DFT results

According to r2SCAN, SrCdW2O8 (I-4) has a calculated bandgap energy of 3.48 eV.
At the r²SCAN+rVV10 level, ordered In<sub>0.125</sub>Ga<sub>0.875</sub>Te<sub>0.375</sub>Se<sub>0.625</sub> (P3m1) shows a calculated bandgap energy of 0.61 eV.
At the HSEsol level, ordered Hg<sub>0.8</sub>Cd<sub>0.2</sub>Se<sub>0.8</sub>Te<sub>0.2</sub> (Imm2) (keeping the Hg<sub>4</sub>ZnSe<sub>4</sub>Te lattice) shows a calculated bandgap energy of 0.00 eV.
At the PBEsol level, MgTiRh4Zn2 (P4/mmm) (P4/mmm order with 33% unlike pairs) shows a calculated bandgap energy of 0.00 eV.
According to optB88-vdW, CaRuCuSi<sub>2</sub> (I-4m2) has a calculated bandgap energy of 0.00 eV.
At the HSE06 level, Mg<sub>3</sub>La<sub>4</sub>Ge (P4/mmm) (biaxially strained by +0.5% in the (110) plane) shows a calculated bandgap energy of 0.00 eV.
According to LDA, Sn<sub>2</sub>C<sub>5</sub>Si (Pmm2) has a calculated bandgap energy of 0.00 eV.
At the optPBE-vdW level, SnHgCu2Te4 (I-42m, no. 121) (biaxially strained by +1.5% in the (100) plane) shows a calculated bandgap energy of 0.00 eV.
At the HSE06 level, EuCuAs (P4/nmm) shows a calculated bandgap energy of 0.00 eV. Experimentally, EuCuAs (hexagonal BeZrSi-type, P63/mmc) has a band gap of 0 eV (metallic, no gap).
According to r2SCAN, PtPdAgGa (P4mm) has a calculated bandgap energy of 0.00 eV.
At the GW (G0W0 from HSE06) level, Nb<sub>2</sub>PbO<sub>6</sub> (C2/c) shows a calculated bandgap energy of 4.62 eV.
According to vdW-DF2, ordered VPtSe3.5Te0.5 (P3m1) (nonmagnetic calculation) has a calculated bandgap energy of 0.00 eV.
According to r2SCAN, Y<sub>4</sub>InS<sub>3</sub> (I4/mmm) has a calculated bandgap energy of 0.00 eV.
At the PBEsol+DMFT level, Sn3CuNi2 (R-3c) shows a calculated bandgap energy of 0.00 eV.
According to PBEsol, Ti6W5Al (Immm) (-3% uniaxial strain along [100]) has a calculated bandgap energy of 0.00 eV.
According to BEEF-vdW, CoNi2Sn8 (P-1) has a calculated bandgap energy of 0.00 eV.